Calculated properties

At the r²SCAN+U level, MgMn2F6 (space group R-3) (remark: the magnetic order is undecided) shows a net magnetization of 1.11 μ_B/atom.
At the r2SCAN level, LiHCl2 (space group Pnnm) shows a mass density of 1.98 g cm⁻³, a formation energy with respect to competing phases of 18 meV per atom and a cohesive energy per atom of 2.94 eV/atom.
At the PBEsol level, Ge1 Pt4 (space group Cmmm, orthorhombic) (wavelength: 800, thickness: 10) shows a b* component in CIE L*a*b* color space of 3, a metric chroma (C*) of 5, a solar-weighted absorptance of a planar surface of 34 %, a luminous transmittance in daylight (10 nm film) of 29 %, a hyperbolic bandwidth of 0.00 eV and a 800 nm reflectivity contrast between light polarizations of 2 points.
According to r²SCAN+rVV10, CsCoTi2O6 (space group Immm) has an atomic volume of 13.9 Å³/atom.
At the r2SCAN level, Au1 Cd1 Sb1 (space group F-43m, cubic) shows a bulk resistivity at room temperature of 24.0 μΩ-cm.
According to r2SCAN, Na2TaVO6 (space group R3) has a mass density of 5.55 g cm⁻³, a formation energy with respect to competing phases of 69 meV per atom and a cohesive energy per atom of 5.81 eV/atom.
According to PBE, Au2 La1 Tl1 (space group Fm-3m, cubic) has an atomic volume of 24.6 Å³/atom.
At the r2SCAN level, B1 Ge1 Li1 O6 Ti1 (space group P1, triclinic) shows a net magnetization of 0.00 μ_B/atom.
At the PBEsol level, Cd2 In2 La1 Lu1 (space group P3m1, trigonal) shows an intrinsic (phonon-limited) resistivity along the easy transport direction at room temperature of 21.30 μΩ-cm, a ratio of the largest to the smallest principal resistivity of 3.30, a Ziman resistivity ρe-ph at T = 77 K of 5.78 μΩ-cm, a temperature coefficient of resistivity (TCR) due to electron-phonon scattering at room temperature of 0.34 % per K, a Drude transport lifetime τtr at room temperature of 34.4 fs and a plasma frequency (PBEsol) of 2.27 eV.
At the r²SCAN+rVV10 level, Br1 Cl4 Cs1 (space group P-1, triclinic) shows a calculated Kane energy EP of the lowest direct interband transition of 0.00 eV.
At the PBE level, Bi1 Cd6 Sr1 (space group P4/mmm, tetragonal) shows a net magnetization of 0.00 μ_B/atom.
Measurements on As2 Ga1 K2 (P21/c) find a volume of 31.43 Å³/atom (diffraction). At the r²SCAN+rVV10 level, As2 Ga1 K2 (space group Pnma, orthorhombic) shows an atomic volume of 29.4 Å³/atom.
At the phonons alone in PBEsol, at 300 K level, Ga1 Ir2 Mg1 (space group Fm-3m, cubic) shows an electron λ_mfp(300 K) of 37.5 nm.
According to r²SCAN+rVV10, Hg1 Rb2 S2 (space group Pbam, orthorhombic) has a mass density of 4.53 g cm⁻³, a formation energy with respect to competing phases of -55 meV per atom and a cohesive energy per atom of 2.72 eV/atom.
At the r²SCAN+rVV10 level, Fe3Pt2Ga (space group Cmmm) shows a heat of formation of -0.32 eV/atom.
At the r2SCAN level, Mg2Ru2Ge (space group I4/mmm) shows a heat of formation of -0.15 eV/atom.
At the r2SCAN level, Ca3Sb5AsO18 (space group P321) shows a mass density of 5.46 g cm⁻³, a formation energy with respect to competing phases of 62 meV per atom and a cohesive energy per atom of 4.69 eV/atom.
According to r²SCAN+rVV10, K2 Pb1 Tl1 (space group I-42m, tetragonal) has a heat of formation of -0.05 eV/atom.
According to r2SCAN, F6 K1 Rb1 Si1 (space group F-43m, cubic) has a mass density of 3.16 g cm⁻³, a formation energy with respect to competing phases of 5 meV per atom and a cohesive energy per atom of 4.70 eV/atom.
According to HSE06, on the structure from r²SCAN+rVV10, of the electrons alone, at long wavelengths, Ba2 S4 Zr1 (space group I4/mmm, tetragonal) has a HSE06 refractive index of 2.453 and a Δn (HSE06) of 0.102.
At the HSE06 level, Ca4Cu3In2P5 (space group P-6m2) shows a calculated energy band gap of 0.09 eV.
According to r²SCAN+rVV10, In4SeCl2 (space group Cc) has a mass density of 5.26 g cm⁻³ and a cohesive energy per atom of 2.95 eV/atom.
According to r2SCAN, Cu8 Li15 Sn6 (space group R-3m, rhombohedral) has an atomic volume of 15.0 Å³/atom.
According to r2SCAN, Au2 La1 Y1 (space group Amm2, orthorhombic) has a bulk resistivity at room temperature of 31.9 μΩ-cm.
At the r²SCAN+rVV10 level, Br3 Cl3 Cs2 (space group R3m, rhombohedral) shows an atomic volume of 32.9 Å³/atom.
According to PBEsol, antiperovskite Sc3SnC has a logarithmically averaged phonon energy ħω_log of 28.6 meV and a product λ⟨ω²⟩ of EPC constant and mean square phonon frequency of 208 meV².
According to r2SCAN, La1 Li1 Mg2 (space group Fm-3m, cubic) has an atomic volume of 26.7 Å³/atom.
According to r2SCAN, RbSr3SbO6 (space group R-3c) has a net magnetization of 0.00 μ_B/atom.
At the PBEsol level, Ca4Cd3 (space group I4/mmm) shows a ρ(300 K) for 8 nm × 8 nm wire of 21.6 μΩ-cm.
According to PBE, for the best-conducting or the mean polarisation, CaIrGa (space group Pnma) (wavelength: 633, thickness: 10) has a lowest plasmon energy for the electric field along the most conductive direction or averaged over directions of 13.18 eV.
According to r2SCAN, YRu (space group Pm-3m) has a mass density of 8.09 g cm⁻³, a formation energy with respect to competing phases of 37 meV per atom, a cohesive energy per atom of 5.50 eV/atom and an electronic DOS g(EF) of 0.60 per eV per atom.
In the lab, MoGe2 (phase not stated) shows a resistivity of 153 μΩ cm. According to r2SCAN, β-molybdenum digermanide has a bulk resistivity at room temperature of 26.7 μΩ-cm.